Computed values

compound; symmetry; system; method; remark; result; measured
Al4GaInN6; Cm; uniaxially strained by -2.25% along [100]; HSE06@PBE; -; computed band gap 3.7 eV; -
LaYPt4Ga4; P4mm; +2% biaxial strain in the (001) plane, other dimensions held; r²SCAN; -; "strain-induced change in total energy 11.19 meV/atom; direction-averaged in-plane stress σ_ip (positive for tension) 4.530 GPa"; -
ZrO2; P42/nmc; -1.5% biaxial strain in the (001) plane; PBE; -; "strain-induced change in total energy 9.166 meV/atom; direction-averaged in-plane stress σ_ip (positive for tension) -8.250 GPa"; -
Mo2S2SeTe; P3m1; -; LDA; doubtful: it includes the strain energy of another functional's geometry; formation energy -0.8 eV/atom; -
Ti2CaBaO6; P4mm; -; SevenNet-l3i5 (machine-learned potential); -; mean atomic volume 13 Å³ per atom; -
AlLi3H6; R-3; -; PBEsol; -; mean atomic volume 9 Å³ per atom; volume = 8.94 Å³/atom (diffraction)
Na5FeO4; Pmmn; -; r²SCAN; -; magnetic moment per atom 0.5 μB per atom; -
SnO2; Fd-3m; -; PET-MAD-S 1.6 (machine-learned potential); -; compression modulus 93 GPa; SnO2 (P42/mnm): bulk modulus = 203 GPa (polycrystal, 293 K, adiabatic)
delafossite InCuO2; R-3m; -; SevenNet-0 (machine-learned potential); -; formation energy -1.2 eV/atom; -
MoPt2-type Ni2V; -; biaxially strained by -1.5% in the (100) plane, cell otherwise fixed; LDA; -; "mean magnitude of the group velocity on the Fermi surface 3.682 10⁵ m/s; strain-induced change in total energy 9.755 meV/atom; direction-averaged in-plane stress σ_ip (positive for tension) -10.12 GPa"; -
W2ZnCdO8; P2; biaxially strained by -3% in the (001) plane, cell otherwise fixed; MACE-MPA-0 (machine-learned potential); -; "strain-induced change in total energy 19.34 meV/atom; direction-averaged in-plane stress σ_ip (positive for tension) -9.125 GPa"; -
tetragonal HfO2; -; +1.5% [001]/[100] shear strain; PBEsol; -; computed lowest direct band-gap energy E_dir 4.682 eV; unstrained HfO2 (phase not stated): smallest direct gap = 5.9 eV